Simulation summary

PBE0 run on Au₃PSe₄ [Pmn2₁] finished: calculated smallest direct gap = 2.169 eV
mBJ run on Pb₄CdS₅ [I4/mmm], constrained to the CdPb₄Se₅ lattice finished: calculated smallest direct gap = 1.913 eV
CAM-B3LYP run on BaKSb [F4̄3m] finished: calculated smallest direct gap = 4.490 eV, shear modulus (Hill average) = 11.41 GPa, Young's modulus (Hill average) = 28.99 GPa, elastic constant C11 = 39.17 GPa, elastic constant C12 = 11.95 GPa, elastic constant C44 = 10.14 GPa
r2SCAN+rVV10 run on gold trichloride [P2₁/c], biaxially strained by +1% in the (001) plane finished: calculated smallest direct gap = 1.494 eV
TASK run on Sn₂ZrS₃Se₃ [R3] finished: calculated smallest direct gap = 1.474 eV
DFT (r2SCAN) run on Cs2PtI6 [Fm-3m], +1.5% biaxial strain in the (111) plane, other dimensions held finished: calculated smallest direct gap = 0.838 eV; vs experiment: unstrained Cs2PtI6 (Fm-3m): band gap 1.3 eV (powder, experimental gap)
HSEsol run on ordered In₀.₇₅Ga₀.₂₅Sb [I4̄2m], uniaxial [110] strain of -1% finished: calculated smallest direct gap = 0.207 eV
hybrid DFT (HSE06) run on Rb2TeSeS4 [P1], +2.4% uniaxial strain along [001], other dimensions held finished: calculated smallest direct gap = 1.977 eV, energy relative to the unstrained cell = 1.147 meV/atom, uniaxial stress, positive in tension = 0.428 GPa
hybrid DFT (HSE06) run on Mg2SiS4 [P-3m1] finished: calculated smallest direct gap = 3.360 eV
GFN1-xTB (tight binding) run on triclinic niobium trisulfide, biaxially strained by +0.8% in the (001) plane finished: calculated smallest direct gap = 0.518 eV; vs experiment: unstrained NbS3 (type II, P21/m): band gap 0.38 eV (Peierls (CDW) gap 2Δ, below the Peierls transition, resistivity)
DFT (PBEsol) run on Pt₂PdSrO₆ [Cmmm] (remark: doubtful: the gap is so narrow that the bands may be crossed or inverted) finished: calculated smallest direct gap = 0.141 eV
DFT (r2SCAN) run on In₂Ba₃O₆ [I4/mmm], biaxially strained by -1.6% in the (001) plane finished: calculated smallest direct gap = 2.123 eV